Rb2MnI6 in Fm-3m, point defect V_{I}^0, 36-atom cell; r2SCAN; maximum local spin moment: 4.056 μB
Rb2CrCl4 in I4/mmm, (100) surface, 5.0 Å film; r2SCAN; maximum local spin moment: 3.579 μB
α-Mg2C3, point defect Re_{Mg}, 6.25% Re; r2SCAN (remark: doubtful); maximum local spin moment: 0.368 μB
NbNiSi2 (100) in P4/nmm, 3.5 Å film; TM; maximum local spin moment: 0.000 μB
Mg2Y3CrS8 in R-3m; optB86b-vdW; maximum local spin moment: 2.948 μB
CdCr2S4 in I41/amd; r2SCAN+rVV10; maximum local spin moment: 3.071 μB [lab value: CdCr2S4 (normal cubic spinel, Fd-3m): ordered moment = 3 μB (single crystal, for Cr, 2 K, SQUID magnetometry)]
Mg5VO6 (010) in C2/m, 9.0 Å film; mBEEF; maximum local spin moment: 2.308 μB
cotunnite-type MnF2; r2SCAN+rVV10 (remark: not the ground state); maximum local spin moment: 4.480 μB [lab value: MnF2 (rutile, P42/mnm): ordered moment = 5 μB (for Mn)]
HgCr2O4 in I41/amd; LDA; maximum local spin moment: 2.955 μB [lab value: HgCr2O4 (Fd-3m): ordered moment = 1.74 μB (for Cr, assuming a single magnetic phase, at a low temperature, by neutron diffraction, on a polycrystal)]
RbFeO6I (11-20) in P312, 7.5 Å film; vdW-DF-cx; maximum local spin moment: 3.942 μB
MoGaO3 (001) in C2/c, 7.8 Å film; N12 (remark: not the ground state); maximum local spin moment: 2.250 μB
wolframite-type NiMoO4 in P2/c; AM05; maximum local spin moment: 1.468 μB [lab value: NiMoO4 (C2/m): ordered moment = 1.45 μB (for Ni, 1.5 K, neutron powder diffraction)]